Calculated properties

MgBe6C2N2 (R3m) was studied in AFQMC on cohesion (against r2SCAN), where its AFQMC correction to E_coh equals -0.24 eV per atom.

Within r2SCAN, Ta2N3 (P-4m2) is found to have an E_f of -1.2 eV per atom.

orthorhombic BaGe₂NbN₅ (#19) was studied in r2SCAN, where its ρ equals 5.36 g/cm3, its decomposition energy ΔE_d (compound minus competing phases) equals 98 meV per atom and its cohesion energy equals 5.08 eV per atom.

orthorhombic VBiO₄ (#36) was studied in r2SCAN, where its V/N equals 13 Å3/atom. Measurements on VBiO4 (Pbcn) find a volume of 13.46 Å³/atom (diffraction).

zinc-blende CoSe was studied in r2SCAN+rVV10, where its site magnetic moment (max.) equals 2.21 Bohr magnetons, its μ_0M_s equals 0.00 T and its ferromagnetic stabilization energy relative to the lowest competing magnetic order equals -204.7 meV per magnetic atom.

YScTe3 (C2/c) was studied in r2SCAN+rVV10, where its V/N equals 32 Å3/atom.

SnNbO3F (P21/c) was studied in G0W0@r2SCAN, where its computed E_g,dir − E_g (G0W0, no excitonic effects) equals 0.13 eV.

Within r2SCAN+rVV10, HgBe3O4 (P1) is found to have a V/N of 9 Å3/atom.

cubic double perovskite NbYBa₂O₆ was studied in r2SCAN, where its ρ equals 6.06 g/cm3, its decomposition energy ΔE_d (compound minus competing phases) equals -68 meV per atom and its cohesion energy equals 6.56 eV per atom. In the lab, it shows a density of 6.11 g/cm³.

cubic PtFe₂Li (#216) was studied in r2SCAN, where its B_0 equals 135 GPa.

CoNiIr3In2 (Pm) was studied in r2SCAN, where its ρ equals 13.61 g/cm3, its decomposition energy ΔE_d (compound minus competing phases) equals 51 meV per atom, its cohesion energy equals 5.16 eV per atom and its DOS(E_F) equals 0.81 per eV per atom.

Within r2SCAN+rVV10, monoclinic Si₃BP₅ (#12) is found to have an E_f of -0.2 eV per atom.

Ti3NbFe6Sb4 (Cmm2) was studied in r2SCAN (remark: the magnetic order is undecided), where its net magnetic moment μ equals 0.2 μ_B/atom.

Within r2SCAN, orthorhombic Mn₆NbTa₂Ti₃Ge₅Si (#38) is found to have a ρ of 8.08 g/cm3, a decomposition energy ΔE_d (compound minus competing phases) of 16 meV per atom, a cohesion energy of 4.94 eV per atom and a DOS(E_F) of 0.39 per eV per atom.

orthorhombic Ru₂P₂S (#62) was studied in r2SCAN+rVV10 (remark: the magnetic order is undecided), where its net magnetic moment μ equals 0.0 μ_B/atom.

Within r2SCAN, LaCoC (P21/c) is found to have a G of 44 GPa and a Young's modulus of 118 GPa.

rhombohedral Mo₂Zn₃N₄ (#166) was studied in r2SCAN, where its ρ equals 7.24 g/cm3, its decomposition energy ΔE_d (compound minus competing phases) equals 80 meV per atom, its cohesion energy equals 4.18 eV per atom and its DOS(E_F) equals 0.08 per eV per atom.

Within r2SCAN, tetragonal V₂Ti₄Sr₅NaN₁₂ (#99) is found to have a ρ of 4.53 g/cm3, a decomposition energy ΔE_d (compound minus competing phases) of 50 meV per atom, a cohesion energy of 5.42 eV per atom and a DOS(E_F) of 0.05 per eV per atom.

Within r2SCAN, tetragonal RhMn₂Ti (#129) is found to have an E_f of -0.4 eV per atom.

monoclinic BeBa₂N₂ (#12) was studied in r2SCAN, where its V/N equals 20 Å3/atom.

Within PBEsol, tetragonal Mn₄V₅C₂ (#139) is found to have a G of 141 GPa and a Young's modulus of 361 GPa.

tetragonal Mo₅As₄ (#87) was studied in r2SCAN, where its V/N equals 17 Å3/atom.

Within r2SCAN+rVV10, monoclinic GaCu₅O₃S (#7) is found to have a V/N of 12 Å3/atom.

Within r2SCAN+rVV10, orthorhombic Mo₄Te₃ (#25) is found to have a ρ of 8.19 g/cm3, a decomposition energy ΔE_d (compound minus competing phases) of 133 meV per atom, a cohesion energy of 4.59 eV per atom and a DOS(E_F) of 0.29 per eV per atom.